Computed values

Crystal, Symmetry, System, Theory, Remark, Result, measured
tetragonal TaAsSe, "P4/nmm, no. 129", in the UAsSe lattice, MACE-MPA-0 (machine-learned potential), -, elastic constant C11 54.53 GPa; elastic constant C12 55.79 GPa; elastic constant C13 32.53 GPa; elastic constant C33 -63.43 GPa; elastic constant C44 4.19 GPa, -
trigonal Zn4CdMgTe6, "P3m1, no. 156", -, SevenNet-l3i5 (machine-learned potential), -, shear modulus (Hill average) 16.61 GPa; Young's modulus (Hill average) 43.80 GPa; elastic constant C11 66.63 GPa; elastic constant C12 28.46 GPa; elastic constant C13 24.22 GPa; elastic constant C33 74.64 GPa, -
orthorhombic In5N2PAs2, "Imm2, no. 44", -, PET-MAD-S 1.6 (machine-learned potential), -, bulk modulus 76 GPa, -
orthorhombic indium monoantimonide, "Cmcm, no. 63", +2% (100) biaxial strain, PBEsol, -, "density of states within about 0.4 eV of the Fermi level 0.391 states/eV per atom; mean in-plane stress, positive in tension 2.008 GPa", -
monoclinic AgCu2La8, "C2/m, no. 12", -2.4% (010) biaxial strain, LDA, -, density of states within about 0.4 eV of the Fermi level 1.153 states/eV per atom, -
hexagonal SnHf4C2As, "P-6m2, no. 187", -, LDA, -, volume 15.9 Å³/atom, -
trigonal V5Nb, "P-3m1, no. 164", "ε_[0001] = +2%, uniaxial", PBEsol, -, "density of states within about 0.2 eV of the Fermi level 1.674 states/eV per atom; energy relative to the unstrained cell 1.714 meV/atom; uniaxial stress, positive in tension 1.611 GPa", -
monoclinic PdNb3O8, "Cm, no. 8", -, HSE06, -, density of states within about 0.4 eV of the Fermi level 0.204 states/eV per atom, -
scrutinyite (plumbic oxide), -, "ε_[100] = -0.8%, uniaxial", r2SCAN, -, volume 13.8 Å³/atom, unstrained PbO2 (Pbcn): volume = 13.49 Å³/atom (diffraction)
rhombohedral Al4GaN2P3, "R3m, no. 160", "(10-10) in-plane biaxial strain of +1.6%, no out-of-plane cell relaxation", HSE06, -, calculated band gap 0.19 eV, -
MgSn2I6, C2/m, on the lattice of MgGe2I6, LDA, -, mean electron mass 0.45 m_e, -
trigonal Sn2SiSSe5, "P3m1, no. 156", -, r2SCAN+rVV10, -, hole mass (harmonic mean over directions) 0.560 m_e, -
tetragonal InNi2Cu2Lu, "P-4m2, no. 115", -, PET-OMat-S (machine-learned potential), -, elastic constant C44 61.49 GPa; Poisson's ratio (Hill average) 0.312; longitudinal speed of sound in a polycrystal 4.319 km/s; transverse speed of sound in a polycrystal 2.258 km/s; elastic Debye temperature 306.8 K, -
CaLiAs, P-6m2, -, SCAN+rVV10, -, energy of formation -1.05 eV/atom, -
orthorhombic AuCs4H3, "Fmmm, no. 69", Fmmm ordering, HSE06, -, volume 38.2 Å³/atom, -
rhombohedral Ge3NO4F3, "R3, no. 146", -, HSE06, doubtful: it includes the strain energy of another functional's geometry, energy of formation -1.17 eV/atom, -